First-principles data

MACE-MPA-0 (machine-learned potential) gives Ga3P2As (Cm) (Cm order) a total-energy difference E − E(ordered Imm2) of 3.763 meV atom⁻¹.
PET-OMat-S (machine-learned potential) gives BiI (P6_3/mmc) (remark: doubtful: it includes the strain energy of another functional's geometry) a formation enthalpy of 0.3 eV atom⁻¹. Experiment gives BiI (C2/m) a formation enthalpy of -13.33 kcal/mol (298 K).
GGA-PBE gives MoCrSe6 (Fm-3m) a D_calc of 4.458 g/cm3, an average nearest-neighbor distance of 2.415 Å, an a of 9.749 Å and a Se-site bond length averaged over the 2 nearest neighbours of 2.437 Å.
vdW-DF-C09 predicts that FeIr2Ni (P4/mmm) (remark: not the ground state) has an electronic DOS in a window of about ±0.2 eV centered on the Fermi energy of 1.255 states/eV per atom, an avg. Fermi velocity vF of 3.109 10⁵ m/s, a spin polarization ratio near the Fermi energy of 15.87 % and a highest spin moment of any atom of 2.526 Bohr magnetons.
GGA-PBE gives NbWTi2O8 (Imm2) (uniaxial strain ∥ [010]: +2%) a V/N of 11 Å³ per atom.
PET-OMat-S (machine-learned potential) gives Ti2CN (R-3m) a formation enthalpy of -1.4 eV atom⁻¹.
r2SCAN+D3(BJ) predicts that TiSn2S4Se2 (P3m1) (+6.75% shear strain between [1-100] and [0001]) has an average nearest-neighbor distance of 2.540 Å, a shortest Ti–X distance (X in the first shell) of 2.446 Å and a longest center-to-vertex distance in the Ti coordination polyhedron of 2.600 Å.
vdW-DF-cx predicts that a 2D form of ordered MoS1.5Se0.5 (biaxial in-plane strain ε = +2%) has a mh* (harmonic average over directions) of 2.708 m_e, an E_strain of 11.06 meV atom⁻¹ and a mean in-plane 2D stress (positive = tensile) of 3.066 N/m.
r²SCAN gives CoPtNi2Si4 (Pm) (remark: doubtful: it includes the strain energy of another functional's geometry) a formation enthalpy of -0.5 eV atom⁻¹.
SevenNet-0 (machine-learned potential) predicts that ordered In0.5Ga0.5Se (I222) has a minimum optical phonon frequency ω_min at the Γ point (imaginary modes negative) of -59.03 cm-1.
LDA predicts that In4P2AsSb (Pmm2) (remark: doubtful: it includes the strain energy of another functional's geometry) has a formation enthalpy of -0.2 eV atom⁻¹.
PET-OMat-S (machine-learned potential) predicts that Li2LuInI6 (Fm-3m) has a minimum optical phonon frequency ω_min at the Γ point (imaginary modes negative) of -143.6 cm-1.
revTPSS gives SrZrRu6Si4 (P6/mmm) an electronic DOS in a window of about ±0.4 eV centered on the Fermi energy of 0.836 states/eV per atom.
WC gives BaSrHfTiO6 (F-43m) (-1.5% equibiaxial strain in (001)) a calculated band-gap energy of 2.5 eV.
GGA-PBEsol gives cubic double perovskite Sr2GaSbO6 (+1% equibiaxial strain in (110)) a conduction-band effective mass of 0.19 m_e.
MACE-MPA-0+D3(BJ) (machine-learned potential) gives ZrSiS (P4/nmm) (-2.4% biaxial strain in the (001) plane) an E_strain of 22.08 meV atom⁻¹ and an average in-plane stress (tensile positive) of -9.280 GPa.
PET-MAD-S 1.6 (machine-learned potential) predicts that Zr2S3Se (P3m1) (remark: doubtful: it includes the strain energy of another functional's geometry) has a formation enthalpy of -1.8 eV atom⁻¹.
LDA predicts that IrPb (Pm-3m) has a calculated band-gap energy of 0.0 eV.
SevenNet-l3i5 (machine-learned potential) gives CdHgSTe (P3m1) (-1.5% equibiaxial strain in (0001)) a minimum optical phonon frequency ω_min at the Γ point (imaginary modes negative) of 24.80 cm-1.
r²SCAN predicts that MgZrTiO5 (Amm2) has a mh* (harmonic average over directions) of 3.140 m_e.
GGA-PBEsol predicts that CdO (Fm-3m) has a V/N of 13 Å³ per atom. As measured, it has a volume of 12.95 Å³/atom (diffraction).
vdW-DF predicts that Mn5B2Si (I4/mcm) has a magnetization M of 1.0 Bohr magnetons per atom. As measured, it has a saturation moment per atom of 0.7662 μB (polycrystal, 5 K, SQUID magnetometry).
GGA-PBE predicts that t-LaNbO4 (+0.5% equibiaxial strain in (001)) (remark: without LO-TO splitting) has a highest phonon wavenumber at q = 0 (without LO–TO splitting) of 780 cm-1. Experiment gives unstrained LaNbO4 (monoclinic fergusonite, C2/c) a highest zone-centre phonon of 803.4 cm⁻¹ (powder, 300 K, Raman spectroscopy).
r²SCAN gives Sn4Ge2Se3Te3 (P2/m) (P = 4 GPa) a V/N of 26 Å³ per atom.
GGA-PBEsol gives Ag4AsF (R-3m) (P = 2.5 GPa) a V/N of 16 Å³ per atom.
MACE-MPA-0 (machine-learned potential) predicts that Cu2SiO4 (I41/amd) (-0.75% uniaxial strain along [001]) (remark: doubtful: it relaxed to a cell whose proportions differ from the given one's by over 8%) has a V/N of 12 Å³ per atom.
GGA-PBEsol gives AuIn (Cmmm) (P = 4.5 GPa) an electronic DOS in a window of about ±0.2 eV centered on the Fermi energy of 0.253 states/eV per atom and an avg. Fermi velocity vF of 13.63 10⁵ m/s.
GGA-PBE gives ordered Ga0.5Al1.5O3 (R3) an a of 4.872 Å, a lattice parameter c of 13.24 Å, a D_calc of 4.513 g/cm3, an average nearest-neighbor distance of 1.887 Å, a shortest Ga–X distance (X in the first shell) of 1.929 Å and a longest center-to-vertex distance in the Ga coordination polyhedron of 2.120 Å.
GGA-PBE predicts that CrTiN2 (P4/mmm) (-1% uniaxial strain along [001]) has an electronic DOS in a window of about ±0.2 eV centered on the Fermi energy of 0.344 states/eV per atom, an avg. Fermi velocity vF of 5.353 10⁵ m/s, a spin polarization ratio near the Fermi energy of -13.91 %, a highest spin moment of any atom of 2.300 Bohr magnetons, an E_strain of 1.951 meV atom⁻¹ and a longitudinal stress in uniaxial tension (+) or compression (−) of -6.022 GPa.
rSCAN predicts that hexagonal La2O3 (P-3m1) has a calculated minimum direct band gap of 4.328 eV. As measured, La2O3 (C-form, Ia-3) has an optical gap of 5.6 eV (film, onset of strong absorption, UV absorption edge).
GGA-PBE gives TiVO4 (Cm) (+2.4% equibiaxial strain in (010)) a V/N of 12 Å³ per atom.
rev-vdW-DF2 gives MoReSe3Te (P3m1) an a of 3.411 Å, a lattice parameter c of 12.98 Å, a D_calc of 8.207 g/cm3, an average nearest-neighbor distance of 2.567 Å, a shortest Se–X distance (X in the first shell) of 2.525 Å and a longest center-to-vertex distance in the Se coordination polyhedron of 2.553 Å.